Simulation summary

At the DFT-r2SCAN level, baddeleyite-type TiO2 (space group P21/c) shows a cell volume per atom of 9.7 Å³/atom. As measured, TiO2 (P21/c) has a volume of 8.68 Å³/atom (diffraction).